Simulation summary

formula & symmetry & system & observed & functional & remark & result \\
\hline
NiAgCu2Al6 & P3m1 & - & - & r2SCAN+rVV10 & - & electronic density of states near the Fermi level (within about 0.2 eV) 0.245 states/eV per atom \\
full-Heusler Ni$_2$MnSn & - & (110) facet, 8.4 Å film & - & GGA-PBEsol & - & average nearest-neighbour interatomic distance 2.504 angstrom; film thickness (nucleus to nucleus) 6.908 angstrom; shortest interatomic distance 2.456 angstrom \\
tetragonal Rh$_3$CoGa$_4$ & P4/mmm & neutral vacant Co site, 32-atom cell & - & GGA-PBEsol & - & average outward relaxation of the first-neighbor shell around the defect -0.060 angstrom; maximum host-atom displacement Δr$_{max}$ 0.060 angstrom \\
hexagonal cobalt & P6/mmm & (0001) facet, 8.0 Å film & Co (P63/mmc): work function = 5.2 eV (single crystal, (0001) face, angle-resolved photoemission) & GGA-PBEsol & - & work function φ 4.28 eV \\
Th3P4-type Np3As4 & I-43d & Ti substituting for Np, 16.7% Ti & - & r2SCAN meta-GGA & - & electronic density of states near the Fermi level (within about 0.4 eV) 0.752 states/eV per atom; DOS spin polarization near E$_F$ 47.48 %; net spin magnetisation per cell 16.23 μ_B; maximum local spin moment 3.498 μ_B \\
Y5IrZn4 & P4/mmm & (110) surface, 7.4 Å film & - & HSE12 & - & work function φ 3.59 eV \\
tetragonal MoIrRh$_3$Ni$_3$ & P-4m2 & - & - & r2SCAN+rVV10 & - & theoretical band-gap energy 0.00 eV \\
rhombohedral Y$_5$P$_4$Sb & R-3m & C atom occupying a P lattice site (site 1 of 2), 1 in 12 & - & GGA-PBEsol & - & substitutional energy 3.42 eV \\
tetragonal Nb$_4$Mn$_5$Al & P4/mmm & - & - & MACE-MPA-0 (machine-learned potential) & - & C$_{44}$ 70.42 GPa; ν$_{VRH}$ 0.312; longitudinal sound speed in the polycrystalline material 6.253 km/s; transverse sound velocity v$_t$ of the polycrystalline aggregate 3.269 km/s; Debye temperature Θ$_D$ from the average sound velocity 449.0 K \\
Co2AgCu & R3m & - & - & r2SCAN meta-GGA & - & a-axis lattice constant 2.616 angstrom; cell length c 25.68 angstrom; density 9.465 g cm⁻³; average nearest-neighbour interatomic distance 2.492 angstrom; shortest interatomic distance 2.404 angstrom \\
monoclinic Sr$_3$In$_4$Ge$_2$ & C2/m & (010) facet, 4.6 Å film & - & r2SCAN meta-GGA & - & theoretical band-gap energy 0.00 eV \\
ScAgF4 & P21/c & - & - & PET-MAD-S 1.6+D3(BJ) (machine-learned potential) & - & ΔE$_f$ -3.22 eV atom⁻¹ \\
hexagonal Ti$_4$AlSiC$_2$ & P-6m2 & (11-20) facet, 4.5 Å film & - & GGA-PBEsol & - & E$_{surf}$ 2.68 J/m^2 \\
rhombohedral Ti$_2$NbTa$_2$C$_5$ & R-3m & Hf atom occupying a Ti lattice site, 1 in 8 & - & r2SCAN meta-GGA & - & a-axis lattice constant 3.136 angstrom; cell length c 38.38 angstrom; average bond length at the dopant site (6 nearest neighbors) 2.249 angstrom; volume change per atom 1.085 % \\
L10 AuCu & P4/mmm & Mo atom occupying an Au lattice site, 1 in 16 & - & HSE12 & - & electronic density of states near the Fermi level (within about 0.4 eV) 0.234 states/eV per atom \\
CrAl$_2$ & - & (001)-oriented slab, about 12 Å thick, with In for the outermost Al & - & GGA-PBEsol & - & theoretical band-gap energy 0.00 eV \\
orthorhombic Pt$_5$Cu$_2$Ga & Pbam & Ag atom occupying a Cu lattice site, 1 in 8 & - & SOGGA & - & electronic density of states near the Fermi level (within about 0.4 eV) 0.654 states/eV per atom \\
trigonal TiNb$_5$Al$_2$C$_4$ & P-3m1 & neutral Al on the C site (next to 6 Nb), 48-atom cell, from the pure elements & - & HSE06 hybrid DFT & doubtful: it includes the strain energy of another functional's geometry & ΔE$_f$ 5.61 eV \\
tetragonal CrCo$_8$ & I4/mmm & - & - & r2SCAN meta-GGA & doubtful: the cells may be in different spin or electronic states, so their differences needn't come from the stated change & a-axis lattice constant 7.528 angstrom; cell length c 3.547 angstrom \\
Pt2Te & P63/mmc & (0001) surface, 13.0 Å film & - & HSE06 hybrid DFT & - & work function φ 4.97 eV \\
monoclinic lithium hydrogen selenide & Cc & As atom occupying a Se lattice site, 1 in 24 & - & GGA-PBEsol & - & net spin magnetisation per cell 1 μ_B \\
Ga4Al4P7As & P1 & - & - & HSE06 hybrid DFT & - & theoretical width of the largest electronic gap close to E$_F$ 2.196 eV; theoretical HOMO-LUMO gap 2.196 eV \\
orthorhombic MgCd$_2$Hg$_2$Te$_5$ & Imm2 & (010) facet, 9.2 Å film & - & optB88-vdW & - & theoretical band-gap energy 1.29 eV \\
trigonal dichromium triselenide & P-31c & - & Cr2Se3 (R-3): ordered moment = 2.6 μB (for Cr, 6.5 K, quoted from the magnetic structure study of Adachi et al.) & GGA-PBEsol & - & electronic density of states near the Fermi level (within about 0.4 eV) 0.365 states/eV per atom; DOS spin polarization near E$_F$ 72.83 %; maximum local spin moment 2.965 μ_B \\